- NaAg4Cl5 in C2/m: GFN1-xTB (tight binding) bulk modulus B_0 38 GPa
- In2AlP2As in P3m1: PBE+D4 (remark: without LO-TO splitting) highest Γ-point phonon frequency 428 cm-1
- sulvanite Cu3NbS4, uniaxial strain ∥ [001]: +2%, transverse dimensions constant: GGA-PBEsol effective mass of electrons 1.17 m_0
- Cd6SSe2Te3 in P3m1: PET-OMat-S (machine-learned potential) elastic tensor component C44 12.19 GPa, polycrystalline Poisson's ratio ν (Hill average) 0.341, longitudinal wave velocity of the polycrystalline aggregate 3.313 km/s, S-wave velocity of the polycrystalline material 1.628 km/s, Debye temperature from elastic wave velocities 170.8 K
- NaLiAs2Se4 in Cm: mBJ hole effective mass (harmonic mean over directions) 0.747 m_0
- TiBiAl2O6 in R3: RPBE maximum local spin moment 0.748 μ_B
- ScN in P63/mmc: GGA-PBE calculated energy gap 0.00 eV; vs expt.: ScN (Fm-3m): band gap = 0.9 eV
- SrMgNi4O8 in I-4m2, ↑↓↑↓ spin stacking of (110) planes: GGA-PBEsol theoretical density 4.737 g/cm^3, average nearest-neighbor distance 1.893 Å
- beta-Si3N4 in P63/m: GGA-PBE ΔE (vs. P31c phase) -0.24 meV per atom
- Ge2SiN4 in Cc, -2% [010] uniaxial strain: GGA-PBEsol strain energy per atom 3.956 meV per atom, applied uniaxial stress (σ > 0 for tension) -5.840 GPa
- Cu2InGaO4 in P2/m: WC atomic volume 12.2 A^3/atom
- AlIn3PAs3 in Pm, at 3 GPa: HSE06+D3(BJ) calculated direct gap E_g,dir 1.283 eV
- Al2Cu in P4/mmm: WC (remark: doubtful: it includes the strain energy of another functional's geometry) ΔE (vs. C2/m phase) 27.67 meV per atom
- HgZnS2 in P3m1: r2SCAN+D3(BJ) (remark: doubtful: it includes the strain energy of another functional's geometry) enthalpy of formation -0.61 eV atom⁻¹
- rock-salt GaN in Fm-3m: GFN1-xTB (tight binding) atomic volume 11.0 A^3/atom; vs expt.: GaN (P63mc): volume = 11.52 Å³/atom (diffraction)
- Nb2WHfO8 in C2/m, on the lattice of Nb2WVO8: GGA-PBE average nearest-neighbor distance 1.994 Å, mean distance d_avg of the 6 nearest atoms from the Hf site 2.080 Å
- V2O2ClBr, 2D form, strained +0.8% along both in-plane axes: GGA-PBE average nearest-neighbor distance 2.133 Å, thickness between the outermost atoms 5.251 Å, shortest center-to-vertex distance in the V coordination polyhedron 1.967 Å, longest V bond length in the first coordination shell 2.383 Å
- TaMo3S8 in Imm2, +0.5% [001] uniaxial strain: PBE+D3(BJ) (remark: doubtful) density of electronic states g(E) within roughly 0.4 eV on either side of the Fermi level 0.228 states/eV per atom
- In2AlGaSe6 in R3: GGA-PBEsol atomic volume 23.1 A^3/atom
- ZnB4Ge in Pmmm: GGA-PBEsol enthalpy of formation 0.42 eV atom⁻¹
- BaTaO3 in Pm-3m, (111) biaxial strain, ε = +3%: r²SCAN density of electronic states g(E) within roughly 0.2 eV on either side of the Fermi level 0.260 states/eV per atom
- NbO2 in I41/amd: MACE-MPA-0 (machine-learned potential) atomic volume 12.8 A^3/atom; vs expt.: NbO2 (I41/a): volume = 11.59 Å³/atom (diffraction)
- ordered InSe0.75S0.25, 2D form, strained +1.6% along both in-plane axes: r²SCAN effective mass of electrons 0.20 m_0
- LiInCl4 in R-3m: PET-OMat-S+D3(BJ) (machine-learned potential) atomic volume 22.4 A^3/atom
- CdHgSSe in R3m, -0.5% [0001] uniaxial strain: GGA-PBEsol atomic volume 26.8 A^3/atom
- Ti2AlGaO6 in R3, (0001)-plane biaxial strain: +3%, cell clamped out of plane: GGA-PBEsol density of electronic states g(E) within roughly 0.2 eV on either side of the Fermi level 0.477 states/eV per atom, spin polarization near the Fermi level 97.03 %, maximum local spin moment 0.873 μ_B, strain energy per atom 24.17 meV per atom, avg. in-plane stress (+ = tension) 11.96 GPa
- LiLaMo2O8 in I-4, at a pressure of 8 GPa: GGA-PBEsol calculated energy gap 3.38 eV
- SrCuGaP2 in I-4m2, at the lattice parameters of BaCuGaP2: GGA-PBEsol calculated energy gap 0.00 eV
- SnPtS4, 2D form, +1% uniaxial strain along the shortest lattice vector: HSE ionisation energy 6.84 eV
- RbCaInP2 in P-4m2: GGA-PBE (remark: without LO-TO splitting) highest Γ-point phonon frequency 305 cm-1
- HfSnS3Se in Cm, (001) biaxial strain, ε = -2%: rev-vdW-DF2 strain energy per atom 6.067 meV per atom, avg. in-plane stress (+ = tension) -2.112 GPa
- Hf2N in P42/mnm, +1% biaxial strain in the (001) plane: GGA-PBEsol atomic volume 15.2 A^3/atom